Computed values

DFT-HSE06 run on Ga2CuAgO4 in P-6m2 finished: calculated minimum vertical gap between the valence and conduction bands = 3.01 eV, calculated band-gap energy (incl. SOC) = 1.63 eV
DFT-HSE06 run on alpha-Y2Si2O7 finished: calculated minimum vertical gap between the valence and conduction bands = 6.68 eV
DFT-r2SCAN run on CaPo in P63/mmc finished: calculated minimum vertical gap between the valence and conduction bands = 2.14 eV
r2SCAN+rVV10 run on Li2W4O8I3Br7 in P-1 finished: calculated minimum vertical gap between the valence and conduction bands = 0.97 eV
DFT-HSE06 run on AgCrP2S6 in P-31c finished: calculated minimum vertical gap between the valence and conduction bands = 1.99 eV; vs experiment: AgCrP2S6 (P2/c): optical gap 1.32 eV (300 K, absorption onset from transmission and reflection)
DFT-HSE06 run on MoWCs3N5 in R3c finished: calculated minimum vertical gap between the valence and conduction bands = 2.32 eV, theoretical density = 5.26 g/cm³
DFT-r2SCAN run on Ga2In7CdON9 in P1 finished: calculated minimum vertical gap between the valence and conduction bands = 0.24 eV
HSEsol run on CdI in R-3m finished: calculated minimum vertical gap between the valence and conduction bands = 2.49 eV, theoretical density = 5.32 g/cm³, energy relative to the most stable decomposition products = 48 meV per atom
DFT-HSE06 run on Hg2Mg2Te3I2 in P-3m1 finished: calculated minimum vertical gap between the valence and conduction bands = 0.72 eV
DFT-HSE06 run on rocksalt AgBr finished: calculated minimum vertical gap between the valence and conduction bands = 3.70 eV, theoretical density = 6.29 g/cm³; vs experiment: density 6.47 g/cm³ (single crystal, 293 K); AgBr (phase not stated): smallest direct gap 4.44 eV (4.2 K, exciton peak plus binding energy, optical absorption)
DFT-HSE06 run on ZnSi7P2 in I-4m2 finished: calculated minimum vertical gap between the valence and conduction bands = 0.83 eV, theoretical density = 2.72 g/cm³, energy relative to the most stable decomposition products = 37 meV per atom
DFT-HSE06 run on K3AuO in Pm-3m finished: calculated minimum vertical gap between the valence and conduction bands = 1.53 eV